DFT results

| formula | symmetry | case | observed | functional | remark | result |
|---|---|---|---|---|---|---|
| monoclinic SnMg2GeO6 | Cm | superlattice, 1/1 stacking | - | rigid-ion Morse (force field) | - | incompressibility 125 GPa |
| MnNi6Co | Amm2 | - | - | DFT-LDA | doubtful: it includes the strain energy of another functional's geometry | heat of formation 0.0 eV per atom |
| tetragonal Mg4SSe2Te | I-42m | - | - | MACE-MPA-0 (machine-learned potential) | - | volume per atom 28 Å³ per atom |
| SnSeTe | - | sheet, two layers, parallel, Te over Se | - | r2SCAN+D3(BJ) | doubtful | electron work function 5.5 eV |
| niobium disulfide (NbS2) | - | 2D form, bilayer, 180° twist, S on top of Nb | - | rev-vdW-DF2 | - | electronic density of states near the Fermi level (within about 0.2 eV) 0.908 states/eV per atom; interlayer binding energy of the bilayer 0.380 J m-2 |
| BiSbSeTe2 | - | 2D form, bilayer, 180° twist, Te on top of Sb | - | HSE03 | - | calculated lowest direct band-gap energy E_dir 0.805 eV |
| platinum diselenide (PtSe2) | - | 2D form, bilayer, 180° twist, Se above subsurface Se | - | DFT-LDA | - | calculated band gap 0.4 eV |
| InGaAl2O6 | Cm | 1 + 1 superlattice | - | GGA-PBEsol | - | heat of formation -2.4 eV per atom |
| orthorhombic WMoTi2CN | Imm2 | superlattice, 1/1 stacking | - | r²SCAN | - | volume per atom 13 Å³ per atom |
| trigonal V2SSeTe2 | P3m1 | - | - | r2SCAN+rVV10 | - | electronic density of states near the Fermi level (within about 0.4 eV) 0.333 states/eV per atom; spin polarization around the Fermi energy -7.62 %; maximum spin magnetic moment on a single atom 1.054 Bohr magnetons |
| monoclinic Sn2Ge2SSe2Te | Pm | superlattice, 2/2 stacking | - | GLLB-SC | - | CBM effective mass 0.49 m0 |
| tetragonal AlGaSb2 | P-4m2 | - | - | GGA-PBE | - | hole effective mass (harmonic mean over directions) 0.067 m0 |
| PbHgTe2 | - | sheet, two layers, turned 180°, Te over Te | - | HSE | doubtful: the k-mesh, or the interpolation on it, may be too coarse | calculated lowest direct band-gap energy E_dir 0.863 eV |
| TaS2 | - | sheet | - | r²SCAN | doubtful: it includes the strain energy of another functional's geometry | heat of formation -1.2 eV per atom |
| tetragonal SnSi2GeO8 | P-4m2 | superlattice, 1/1 stacking | - | GGA-PBEsol | - | volume per atom 21 Å³ per atom |
| indium monosulfide (InS) | - | 2D form, bilayer, 0° twist, S atop S | - | HSE | - | calculated lowest direct band-gap energy E_dir 2.507 eV |
| AlCdC2Ni6 | P4/mmm | 1 + 1 superlattice | - | DFT-LDA | - | electronic density of states near the Fermi level (within about 0.4 eV) 0.531 states/eV per atom |
| monoclinic Sn4CuAgNiCo | P2/m | superlattice, 1/1 stacking | - | GGA-PBE | - | calculated band gap 0.0 eV |
| NiCoSi | Pnma | - | - | GGA-PBEsol | - | volume per atom 10 Å³ per atom |
| tetragonal CdZnMg2Te4 | P-4m2 | superlattice, 1/1 stacking | - | HSE06@PBE | - | calculated band gap 2.3 eV |
| layered hexagonal aluminum nitride | P6_3/mmc | - | - | GLLB-SC | - | CBM effective mass 0.33 m0 |
| FeCoNi | P3m1 | - | - | MACE-MPA-0 (machine-learned potential) | - | elastic modulus C44 60.52 GPa |
| monoclinic yttrium niobate (YNbO4) | P2/c | - | - | SCAN | - | CBM effective mass 2.06 m0 |
| NbSSe | - | 2D form, untwisted bilayer, Se facing a hollow of the other layer | - | r²SCAN | - | electronic density of states near the Fermi level (within about 0.2 eV) 0.877 states/eV per atom |
| trigonal NiPdCo | P3m1 | - | - | PW91 | doubtful: it includes the strain energy of another functional's geometry | heat of formation 0.1 eV per atom |
| SbGaSe2S | - | 2D form, bilayer, 180° twist, Se on top of S | - | HSEsol | - | calculated band gap 0.9 eV |
| cubic SrTiO3 | Pm-3m | - | volume 11.91 Å³/atom (diffraction) | DFT-LDA | - | volume per atom 12 Å³ per atom |
| hexagonal LiNaSe2 | P6_3/mmc | - | - | HSE06@PBE | - | calculated band gap 1.2 eV |
| tetragonal NbSbTe8 | P422 | superlattice, 1/1 stacking | - | rSCAN | - | electronic density of states near the Fermi level (within about 0.4 eV) 0.319 states/eV per atom |
| tetragonal In2AgNaSe4 | I-4 | superlattice, 1/1 stacking | - | r²SCAN | - | heat of formation -0.8 eV per atom |
| monoclinic HgZnCd2Se2Te2 | Pm | superlattice, 1/1 stacking | - | PET-MAD-S 1.6 (machine-learned potential) | - | incompressibility 44 GPa |
| Ge2P2Te | - | 2D form, bilayer, 180° twist, P above subsurface P | - | DFT-LDA | - | electronic density of states near the Fermi level (within about 0.2 eV) 0.380 states/eV per atom |